Crystal  Symmetry  System  measured  Functional  Remark  Result
cubic Nb6NiPt intermetallic  #200  -  -  DFT (LDA)  -  density of electronic states g(E) within roughly 0.2 eV on either side of the Fermi level 1.118 states/eV per atom
tetragonal cesium barium fluoride (Cs2BaF4)  #139  -  -  SevenNet-l3i5 (machine-learned potential)  -  average volume per atom 28.9 Å3/atom
tetragonal copper tin arsenide (Cu2SnAs2)  #122  -  -  DFT-HSE06  doubtful: it includes the strain energy of another functional's geometry  E_form 0.02 eV per atom
Cr4CoGaS8  F-43m  -  -  MACE-MPA-0 (machine-learned potential)  -  longitudinal sound speed in the polycrystalline material 5.182 km s⁻¹; aggregate shear-wave velocity VS 2.969 km s⁻¹; Debye temperature (elastic) 376.9 K
cubic NaNbO3  -  -  -  WC  doubtful  harmonic mean of the directional hole effective masses 1.592 m0
B35 FeGe  -  -  ordered moment 1.5 μB (B35-type hexagonal kagome (CoSn type), single crystal, for Fe, neutron scattering)  AM05  -  density of electronic states g(E) within roughly 0.2 eV on either side of the Fermi level 0.839 states/eV per atom; spin polarisation in the vicinity of the Fermi level -58.88 %; highest spin moment of any atom 1.337 μB
niggliite (PtSn)  -  -  -  DFT-r2SCAN  -  bulk modulus B 145 GPa
EuMg5Ga2  Immm  -  -  DFT-PBEsol  -  density of electronic states g(E) within roughly 0.2 eV on either side of the Fermi level 0.826 states/eV per atom; spin polarisation in the vicinity of the Fermi level 53.38 %; highest spin moment of any atom 6.564 μB
La6SbPO6  Cm  -  -  DFT-PBEsol  -  calculated Eg (direct) 0.660 eV
4H-GaSe  -  -  GaSe (P63mc): band gap 2.3 eV (film, 3 layers, 77 K, scanning tunnelling spectroscopy)  r2SCAN+D3(BJ)  -  calculated bandgap energy 1.43 eV
tetragonal lanthanum tantalum germanide (LaTa2Ge2)  #139  +1.5% biaxial strain in the (100) plane  -  PET-OMAD-S (machine-learned potential)  -  average volume per atom 20.5 Å3/atom
Sb2S3  -  sheet, +1.6% uniaxial strain along a shortest lattice vector, other dimensions held  -  TPSS  -  valence band maximum below the vacuum level 5.59 eV
CaLaAuCd  F-43m  -  -  DFT-r2SCAN  -  elastic stiffness coefficient c44 22.05 GPa; Poisson's ratio (Voigt–Reuss–Hill average) 0.336; longitudinal sound speed in the polycrystalline material 3.267 km s⁻¹; aggregate shear-wave velocity VS 1.624 km s⁻¹; Debye temperature (elastic) 181.2 K
rhombohedral Mn2Fe3Pd3 intermetallic  #166  -  -  DFT-PBEsol  not the ground state  calculated bandgap energy 0.00 eV
monoclinic Cs4SrCaMg2Bi4  #5  -  -  DFT-HSE06  -  calculated bandgap energy 1.19 eV
monoclinic magnesium tin cadmium selenide (Mg2SnCdSe4)  #12  -  -  DFT-HSE06  -  a 13.39 angstrom; cell length b 4.005 angstrom; unit-cell edge length c 6.908 angstrom; D_calc 5.420 g/cm^3; avg. NN distance rNN 2.780 angstrom; β (conventional cell) 99.89 degrees
monoclinic magnesium lead tin sulfide (Mg2PbSnS4)  #10  -  -  DFT-r2SCAN  -  harmonic mean of the directional hole effective masses 0.339 m0
cubic indium sulfide (InS)  #216  at 1.5 GPa  InS (orthorhombic, Pnnm) at ambient pressure: band gap 1.9 eV  MS-PBEl  -  calculated bandgap energy 0.00 eV
trigonal vanadium niobium platinum sulfide (VNb2Pt2S10)  #164  -  -  SCAN+rVV10  -  calculated bandgap energy 0.00 eV
monoclinic Fe2Te3O12  #14  -  -  DFT-r2SCAN  not the ground state; without LO-TO splitting  highest phonon wavenumber at q = 0 (without LO–TO splitting) 898 1/cm
cubic rubidium rhenium hydride (Rb3ReH6)  #225  -  -  SCAN  doubtful: it includes the strain energy of another functional's geometry  E_form -0.09 eV per atom
cubic CuZr intermetallic  #221  +4.5% uniaxial strain along [111]  unstrained CuZr (amorphous): density 7.3 g/cm³; unstrained CuZr (CsCl type, Pm-3m): a = 3.262 Å  DFT-PBEsol  -  a 3.244 angstrom; D_calc 7.544 g/cm^3; avg. NN distance rNN 2.772 angstrom; shortest Cu–X distance (X in the first shell) 2.772 angstrom; maximum first-shell bond length around copper 2.920 angstrom; strain averaged over the two transverse directions -1.496 %
rhombohedral Ba3As2O8  #166  -  -  DFT-r2SCAN  -  calculated bandgap energy 5.05 eV
monoclinic Y4Co2Sn5 intermetallic  #12  +1% biaxial strain in the (010) plane  -  SevenNet-0 (machine-learned potential)  -  E_strained − E_unstrained 1.137 meV per atom; mean in-plane stress σ∥ (positive = tensile) 0.758 GPa
AgBi  Cmcm  -  -  WC  -  density of electronic states g(E) within roughly 0.2 eV on either side of the Fermi level 0.443 states/eV per atom; avg. Fermi velocity vF 9.513 10⁵ m/s
C10H34N4Na2O22P4  P-1  -  volume 8.98 Å³/atom (193 K, diffraction)  rVV10  doubtful: the cell isn't fully relaxed  average volume per atom 8.9 Å3/atom
Zr3NbAl2N2  P3m1  -  -  DFT-r2SCAN  -  R(589 nm) 48.42 %; 589 nm refractive index 3.576; k (589 nm) 2.606; 193 nm refractive index 1.905; k (193 nm) 2.068
Ba6SnO8  Fm-3m  -  -  DFT-r2SCAN  -  average volume per atom 20.9 Å3/atom
rhombohedral Sn3CuNi2 intermetallic  #167  -  -  PBEsol+DMFT  -  largest local d moment surviving at long times in the paramagnet 0.060 μB; max. instantaneous d moment 0.968 μB; effective mass enhancement 1.171
CdZn4SSe4  I-4m2  -  -  GAM  -  harmonic mean of the directional hole effective masses 0.277 m0
VTaS4  P2/c  -  -  DFT-PBEsol  -  D_calc 5.727 g/cm^3; avg. NN distance rNN 2.306 angstrom; a 5.360 angstrom; cell length b 6.823 angstrom; unit-cell edge length c 5.711 angstrom; β (conventional cell) 90.52 degrees
rhombohedral sodium indium chloride (Na3InCl6)  #146  -  -  DFT-HSE06  -  calculated Eg (direct) 5.143 eV